First-principles data

W4Ag3 [Fmm2], -3% uniaxial strain along [001] by DFT (PBE) => V/N 16.5 Å³ per atom
SnTe<sub>2</sub> [Fd-3m, no. 227] by PET-OMat-S (machine-learned potential) => V/N 33.2 Å³ per atom
HfMoN<sub>2</sub> [P-6m2, no. 187], +2% biaxial strain in the (0001) plane by r2SCAN meta-GGA => V/N 11.0 Å³ per atom
In [I4/mmm, no. 139] by r2SCAN meta-GGA => V/N 26.0 Å³ per atom [expt.: volume 26.02 Å³/atom (diffraction)]
GaAlNP [P3m1, no. 156], -1% uniaxial strain along [11-20] by DFT (PBEsol) => V/N 15.4 Å³ per atom
HgBr<sub>2</sub> [P4<sub>2</sub>/nmc, no. 137], -3% biaxial strain in the (001) plane by PET-MAD-S 1.6+D3(BJ) (machine-learned potential) => V/N 32.2 Å³ per atom [expt.: unstrained HgBr2 (Cmc21): volume 32.73 Å³/atom (diffraction)]
Ga2PSb [R3m], -2% biaxial strain in the (0001) plane by DFT-LDA => V/N 22.9 Å³ per atom
WSSe [P-6m2, no. 187], at 1.5 GPa by PET-OMAD-S+D3(BJ) (machine-learned potential) => V/N 17.3 Å³ per atom
CrI<sub>2</sub> [P2<sub>1</sub>, no. 4] by PBE+D3(BJ) => V/N 31.4 Å³ per atom [expt.: CrI2 (Cmc21): volume 33.43 Å³/atom (diffraction)]
Cs<sub>3</sub>As [P6<sub>3</sub>/mmc, no. 194] by DFT (PBE) (remark: doubtful: it relaxed to a cell whose proportions differ from the given one's by over 8%) => V/N 54.2 Å³ per atom [expt.: Cs3As (P63cm): volume 46.77 Å³/atom (293 K, diffraction)]
Fe<sub>6</sub>CoPt [P4/mmm, no. 123] by PET-OMat-S (machine-learned potential) => V/N 12.3 Å³ per atom
BaZnOS [Cmcm, no. 63] by DFT (PBEsol) => V/N 19.0 Å³ per atom [expt.: volume 19.47 Å³/atom (240 K, diffraction)]
orthorhombic perovskite BaTiO<sub>3</sub>, -1.6% biaxial strain in the (001) plane by PET-MAD-S 1.6 (machine-learned potential) => V/N 12.7 Å³ per atom [expt.: unstrained BaTiO3 (Amm2): volume 12.87 Å³/atom (diffraction)]
wurtzite CuI [P63mc], +1.6% uniaxial strain along [0001] by WC => V/N 26.9 Å³ per atom [expt.: unstrained CuI (P63mc): volume 28.51 Å³/atom (diffraction)]
Na<sub>2</sub>LaNdO<sub>4</sub> [I-4m2, no. 119], +1% uniaxial strain along [110] by MACE-MPA-0 (machine-learned potential) => V/N 16.3 Å³ per atom
Al<sub>8</sub>P<sub>3</sub>As<sub>5</sub> [P2, no. 3] by GFN1-xTB (tight binding) => V/N 21.5 Å³ per atom